Y2TaNbO8 [C2, No. 5], neutral vacant yttrium site (site 2 of 2), 24-atom supercell, elemental reference states
functional: r²SCAN
defect formation energy: 15.86 eV

(11-20) Al3PAs2 surface [P3m1, No. 156], thickness t = 7.9 Å
functional: PBEsol
electron affinity: 4.40 eV

C40 TaSi2 [P6422, No. 181]
functional: PBEsol
a-axis lattice constant: 4.769 Å
lattice parameter c: 6.562 Å
density: 9.138 g cm⁻³
average nearest-neighbor distance: 2.569 Å
shortest interatomic distance: 2.553 Å
measured: a = 4.773, c = 6.552 Å (CrSi2 type), density = 9.14 g/cm³ (hexagonal, theoretical density)

demicheleite-(I) (BiSI) [Pnma, No. 62], (010) slab, thickness t = 4.2 Å
functional: PBE
electron affinity: 3.74 eV
measured: BiSI (Pnma): electron affinity = 4.3 eV (film, nanostructure, UPS ionisation energy minus optical gap)

CdIn2O4 [I41/amd], N substituting for O, 1 in 16
functional: PBEsol
remark: doubtful
substitutional energy: 4.84 eV

(110) zinc blende CdTe surface [F-43m, No. 216], thickness t = 11.7 Å
functional: PBE0@PBE
electron affinity: 3.53 eV
measured: CdTe (F-43m): electron affinity = 4.28 eV

Ta2NbVO10 [Pm, No. 6]
functional: PBE
remark: doubtful: it includes the strain energy of another functional's geometry
formation energy from the elements: -2.65 eV/atom

2H-SnS2 [P-3m1, No. 164], neutral tin-on-sulfur antisite defect, +1% biaxial (0001) strain, 27-atom supercell, Sn-rich conditions
functional: SevenNet-0+D3(BJ) (machine-learned potential)
defect formation energy: -0.13 eV

Au [Fm-3m], (111) surface, 11.8 Å film
functional: PBEsol+D3
remark: doubtful: it includes the strain energy of another functional's geometry
specific surface energy: 1.96 J/m²
measured: Au (Fm-3m): mean surface energy = 1.39 J/m² (polycrystal)

(11-20) CuPt-ordered In2AsSb surface, thickness t = 8.8 Å
functional: LDA
electron affinity: 4.18 eV

(100) SnO2 surface [I4/m, No. 87], thickness t = 5.4 Å
functional: PBE
specific surface energy: 0.84 J/m²

(001) FeNi2 surface [I4/mmm, No. 139], thickness t = 5.3 Å
functional: PBE
electronic density of states near the Fermi level (within about 0.2 eV): 0.938 states/eV per atom
electron spin polarization in an energy window around E_F: -60.19 %
largest single-site spin moment (m_max): 2.676 μB

Al2PAs [R3m, No. 160]
functional: PBE
directionally averaged hole effective mass (harmonic mean): 0.306 m0
polycrystalline shear modulus in the Voigt-Reuss-Hill approximation: 43.31 GPa
VRH Young's modulus: 108.9 GPa
C11: 140.4 GPa
C12: 46.06 GPa

SnSiGe2 [R3m], (11-20) surface, 6.3 Å film, hydrogen-capped
functional: PBE
surface energy referenced to the bulk and molecular H2: 0.246 J/m²

InAlN2 [P3m1], (11-20) surface, 5.0 Å film
functional: PBE
specific surface energy: 1.46 J/m²

YNbO4 [P2/c], (010) surface, 10.8 Å film
functional: r²SCAN
electron affinity: 3.73 eV

PtSTe [P3m1], (11-20) surface, 9.6 Å film
functional: PBE
remark: doubtful
electronic density of states near the Fermi level (within about 0.2 eV): 0.326 states/eV per atom

(110) LiF surface [Fm-3m, No. 225], thickness t = 4.3 Å
functional: r²SCAN
electron affinity: 0.71 eV
measured: LiF (Fm-3m): electron affinity = 1 eV (nanostructure, 15 nm nanocrystalline film on Si(001), not epitaxial, (e)

(110) SnSSe surface [Imma, No. 74], thickness t = 5.3 Å
functional: r²SCAN
electron affinity: 4.67 eV

(11-20) GaAlNP surface [P3m1, No. 156], thickness t = 3.5 Å
functional: LDA
electron affinity: 3.37 eV

CdZnSSe [P3m1], neutral Se vacancy, 36-atom cell, from the pure elements
functional: PBEsol
defect formation energy: 3.34 eV

Ni8Mg3MnSn4 [Pm-3m, No. 221]
functional: PBEsol
calculated VBM–CBM gap: 0.00 eV

(110) chalcopyrite CdGeP2 surface [I-42d, No. 122], thickness t = 6.1 Å
functional: PBE
calculated VBM–CBM gap: 0.61 eV
measured: bulk CdGeP2 (chalcopyrite, I-42d): band gap = 1.72 eV

(0001) beta-Si3N4 surface [P63/m, No. 176], thickness t = 7.3 Å
functional: PBEsol
specific surface energy: 2.88 J/m²
measured: Si3N4 (phase not stated): mean surface energy = 1.8 J/m² (clean powder)